Computed values

At the r2SCAN+rVV10 level, Cs2 F6 Hg1 Ti1 (Fm-3m) shows a V/N of 21.3 Å^3/atom.
According to r²SCAN, Bi1 Hg1 Mg1 Na1 (F-43m) has a net magnetic moment μ of 0.00 Bohr magnetons per atom.
According to derived from r2SCAN and from harmonic phonons (PBEsol), TaN (tantalum nitride) (I41md) has a volumetric heat capacity at 298 K (PBEsol, harmonic approximation) of 2.86 MJ/(m³·K).
At the r2SCAN+rVV10 level, Cd2 Te3 Zn1 (C2) shows a V/N of 32.3 Å^3/atom.
At the r²SCAN level, As1 K1 Zn1 (P-6m2) shows a density of 3.77 g/cm3, a decomposition energy (negative if stable) of 9 meV/atom and an E_coh of 2.33 eV atom⁻¹.
According to r²SCAN, Al1 Mg1 Pt2 (P4/mmm) has a density of 12.24 g/cm3, a decomposition energy (negative if stable) of -2 meV/atom, an E_coh of 5.19 eV atom⁻¹ and a total density of states (TDOS) at EF of 0.24 per eV per atom.
According to r2SCAN+rVV10, TaOI2 (Pmma) has a V/N of 26.9 Å^3/atom. In experiments on TaOI2 (C2/m), the volume is 26.61 Å³/atom (293 K, diffraction).
According to r²SCAN, VO2F (vanadium dioxyfluoride) (P1) has a static relative permittivity of 19.8.
According to r2SCAN+rVV10, Cl1 F6 Rb1 (R-3) has a V/N of 14.5 Å^3/atom.
According to r²SCAN, BeAl2O4 (beryllium aluminate) (R32) has a density of 2.19 g/cm3. Experiment gives BeAl2O4 (chrysoberyl, Pnma) a density of 3.71 g/cm³ (printed as specific gravity).
At the r²SCAN level, t-zirconia shows a density of 6.04 g/cm3 and an E_coh of 7.51 eV atom⁻¹. Measurements on ZrO2 (P42/nmc) find a density of 6.1 g/cm³ (tetragonal). Measurements on ZrO2 (phase not stated) find a cohesive energy of 7.573 eV per atom (heats of formation).
At the r2SCAN+rVV10 level, Cs2 Pt1 Te1 (P-3m1) shows a net magnetic moment μ of 0.00 Bohr magnetons per atom.
At the r²SCAN level, Cd1 Li2 S4 Si1 (Pmn21) (remark: without LO-TO splitting) shows an ω_max(Γ) of 541 cm^-1.
At the HSE06 level, Ge1 Hg1 Li2 Se4 (Pmn21) shows a computed minimum direct band gap of 2.02 eV and a bandgap calculated with spin–orbit coupling (SOC) of 1.90 eV. Measurements on it find a band gap of 2.27 eV (orthorhombic).
At the r²SCAN level, C4 Mo1 Re1 Th4 (Cm) shows a density of 11.24 g/cm3, an E_coh of 7.00 eV atom⁻¹ and a total density of states (TDOS) at EF of 0.59 per eV per atom.
According to r2SCAN, for the best-conducting or the mean polarisation, Ni1 P1 Sc1 (P-6m2) has a lowest plasmon energy for the most conductive or the average polarisation of 18.43 eV.
According to the Wannier-Mott model (on r2SCAN's masses and permittivity), I1 Mo1 Te4 (P-1) has an effective Bohr radius of the Mott-Wannier exciton of 19.6 angstrom and an exciton binding energy Eb (Wannier–Mott model) of 0.031 eV.
According to PBEsol, Al3 Li4 Zn1 (P-4m2) has a resistivity of a square wire of width 8 nm at room temperature of 27.0 micro-ohm cm.
At the r2SCAN+rVV10 level, LuZr2N (P3m1) shows a V/N of 18.8 Å^3/atom.
According to r²SCAN, A15 Nb3Ge (Pm-3n) has an E_f of -0.33 eV atom⁻¹.
At the r2SCAN+rVV10, averaged at 300 K level, Li1 Sb1 Sr1 (P63/mmc) shows an avg. mh* of 0.312 mₑ.
At the r2SCAN+rVV10 level, I1 La2 Ni2 (P21/m) shows an E_f of -0.78 eV atom⁻¹.
At the Boltzmann equation in PET-MAD, on a structure that the potential relaxed and DFT didn't level, Al1 Mg1 O4 Rh1 (Imma) (temperature: 300) shows a relative weight of the Wigner coherence term in κ_lat at room temperature (BTE with an ML interatomic potential) of 1 %, a 4-phonon scattering normalised by total scattering for heat-transporting modes at room temperature (phonon Boltzmann equation, MLFF) of 3 % and a mean free path above which phonons carry half of the heat at room temperature (Boltzmann transport, machine-learned potential) of 121.0 nm.
According to PBEsol, NaBaCoH6 (F-43m) has a density of 3.55 g/cm3.